Simulation summary

| compound | space group | system | method | remark | theoretical band gap [eV] | measured |
|---|---|---|---|---|---|---|
| NaC9H7O7 | P-1, no. 2 | - | DFT-LDA | - | 3.1 | - |
| CSe2 | Pnma, no. 62 | - | HSE06+D3 | - | 3.2 | - |
| Sc2GaAlN4 | I-4, no. 82 | +3% uniaxial strain along [110], other dimensions held | HSE06 hybrid DFT | - | 4.0 | - |
| hcp Ar | P63/mmc | - | HISS | - | 11.1 | Ar (Fm-3m): band gap 14.2 eV (exciton series limit in absorption and reflection) |
| SrCl2 | P6_3/mmc, no. 194 | - | HSE06+D3 | - | 5.0 | SrCl2 (Fm-3m): band gap 7.5 eV (Cl K and L2) |
| Ca3In4Al2 | C2/m, no. 12 | - | DFT (PBEsol) | - | 0.0 | - |
| Ba3SnO5 | P-43m, no. 215 | - | HSE06 hybrid DFT | - | 2.6 | - |
| CuAs2O6 | P-1, no. 2 | - | PBEsol+DMFT | - | 3.2 | - |
| InGa4PAs4 | R3m, no. 160 | at 6 GPa | HSE06 hybrid DFT | - | 1.3 | - |
| MgIrNiGa | F-43m, no. 216 | - | HSEsol | - | 0.0 | - |
| C15 LuNi2 | - | - | HSEsol | - | 0.0 | - |
| K3LuH2F4 | C2/m, no. 12 | on the lattice of K3ScH2F4 | DFT (PBEsol) | - | 4.3 | - |
| InSe | C2/m, no. 12 | - | HSE06+D3 | doubtful: the k-points may have missed a band edge, or a crossing of bands | 1.9 | InSe (phase not stated): band gap 1.26 eV (direct) |
| Ba3NbFe2S9 | P-3m1 | - | HSE06 hybrid DFT | - | 0.0 | - |
| Cu2InGaO4 | R-3m, no. 166 | - | CAM-B3LYP | - | 5.1 | - |
| AgAuCdSiS4 | I-4, no. 82 | - | evGW0@r²SCAN | - | 1.7 | - |
| C14H4S12 | P-1 | - | r²SCAN+D4 | - | 1.3 | - |
| Co2PtNiSi2 | P-4m2, no. 115 | - | DFT-LDA | - | 0.0 | - |
| Ba2SrIn3Ge3H3 | R3 | - | HSE12 | - | 1.1 | - |
| Ba2HfNbSe6 | P4/mmm | - | HSE06 hybrid DFT | - | 0.0 | - |
| C4H2N2O4 | P2_1/c, no. 14 | at 4.5 GPa | HSE06 hybrid DFT | - | 3.5 | - |
| Pb2HfO4 | I4/mmm | at 12 GPa | HSE06 hybrid DFT | - | 2.7 | - |
| L10 FePt | P4/mmm | +4.5% shear strain between [110] and [001] | DFT (PBEsol) | - | 0.0 | - |
| ZrB | Pnma, no. 62 | - | HSE06 hybrid DFT | - | 0.0 | ZrB (cubic, Fm-3m): band gap 0 eV (a metal, no gap) |